First-principles data

DFT (PBEsol) gives B2 ScRu (under biaxial strain of +0.5% in the (001) plane) (remark: doubtful: the k-mesh, or the interpolation on it, may be too coarse) a ρph(300 K) in the ab plane of 8.006 micro-ohm cm, a phonon-limited resistivity along the c axis at 300 K of 8.339 micro-ohm cm, a λe-ph of 0.431 and an electronic mean free path ℓ at 300 K of 9.154 nm. DFT (PBEsol) gives tetragonal ZrH₂ a ρph(300 K) in the ab plane of 13.05 micro-ohm cm, a phonon-limited resistivity along the c axis at 300 K of 12.41 micro-ohm cm, a λe-ph of 0.186 and an electronic mean free path ℓ at 300 K of 16.30 nm. DFT (PBEsol) gives Pt₂Al₃ (space group No. 164) a ρph(300 K) in the ab plane of 5.267 micro-ohm cm, a phonon-limited resistivity along the c axis at 300 K of 9.342 micro-ohm cm, a λe-ph of 0.168 and an electronic mean free path ℓ at 300 K of 29.43 nm. DFT (PBEsol) gives AlB2-type YB₂ (ε_biax = -3.6% in the (0001) plane, all other strains zero) a ρph(300 K) in the ab plane of 11.21 micro-ohm cm, a phonon-limited resistivity along the c axis at 300 K of 15.88 micro-ohm cm, a λe-ph of 0.416 and an electronic mean free path ℓ at 300 K of 9.390 nm. In experiments on unstrained YB2 (P6/mmm), the resistivity is 39 μΩ cm (single crystal, in the basal plane, 293 K) and the resistivity is 39 μΩ cm (300 K). DFT (PBEsol) gives rock-salt LuS (space group No. 225) (under biaxial strain of +1.5% in the (001) plane) a ρph(300 K) in the ab plane of 26.22 micro-ohm cm, a phonon-limited resistivity along the c axis at 300 K of 21.35 micro-ohm cm, a λe-ph of 0.807 and an electronic mean free path ℓ at 300 K of 3.934 nm. r2SCAN meta-GGA gives beta-LiAl (ε_biax = +2% in the (001) plane, all other strains zero) a ρph(300 K) in the ab plane of 35.89 micro-ohm cm, a phonon-limited resistivity along the c axis at 300 K of 46.07 micro-ohm cm, a λe-ph of 0.236 and an electronic mean free path ℓ at 300 K of 14.97 nm. In experiments on unstrained LiAl (Fd-3m), the resistivity is 27 μΩ cm (295 K). r2SCAN meta-GGA predicts that Ti₂AlC MAX phase has a ρph(300 K) in the ab plane of 8.400 micro-ohm cm, a phonon-limited resistivity along the c axis at 300 K of 32.27 micro-ohm cm, a λe-ph of 0.162 and an electronic mean free path ℓ at 300 K of 15.66 nm. When it is measured, the resistivity is 39 μΩ cm (300 K) and the resistivity is 36 μΩ cm (211 MAX phase, 300 K). DFT (PBEsol) predicts that NiAs-type NiTe (space group No. 194) has a ρph(300 K) in the ab plane of 17.98 micro-ohm cm, a phonon-limited resistivity along the c axis at 300 K of 13.44 micro-ohm cm, a λe-ph of 0.484 and an electronic mean free path ℓ at 300 K of 6.079 nm. DFT (PBEsol) predicts that face-centered tetragonal In has a ρph(300 K) in the ab plane of 7.559 micro-ohm cm, a phonon-limited resistivity along the c axis at 300 K of 8.080 micro-ohm cm, a λe-ph of 0.926 and an electronic mean free path ℓ at 300 K of 9.432 nm. Measurements on it find a resistivity of 8.33 μΩ cm (in the basal plane, 298 K), a resistivity of 8 μΩ cm (tetragonal, single crystal, along c, 298 K) and an electron–phonon coupling constant of 0.81 (empirical, from tunnelling, Tc and specific heat). DFT (PBEsol) gives CaZn₅ (space group No. 191) (at the lattice parameters of CaCu₅) a ρph(300 K) in the ab plane of 8.886 micro-ohm cm, a phonon-limited resistivity along the c axis at 300 K of 6.304 micro-ohm cm, a λe-ph of 0.292 and an electronic mean free path ℓ at 300 K of 15.51 nm. DFT (PBEsol) predicts that ZrHfCN (space group P4/mmm) (on the lattice of TiHfCN) has a ρph(300 K) in the ab plane of 8.569 micro-ohm cm, a phonon-limited resistivity along the c axis at 300 K of 8.505 micro-ohm cm, a λe-ph of 0.378 and an electronic mean free path ℓ at 300 K of 13.23 nm. DFT (PBEsol) gives Mo (under biaxial strain of +1.6% in the (001) plane) a ρph(300 K) in the ab plane of 5.952 micro-ohm cm, a phonon-limited resistivity along the c axis at 300 K of 5.787 micro-ohm cm, a λe-ph of 0.446 and an electronic mean free path ℓ at 300 K of 11.77 nm. In experiments on unstrained Mo (Im-3m), the resistivity is 5.17 μΩ cm (273 K), the resistivity is 5.3 μΩ cm (295 K) and the electron–phonon coupling constant is 0.41 (by McMillan's formula, inverted McMillan formula from Tc and the Debye temperature).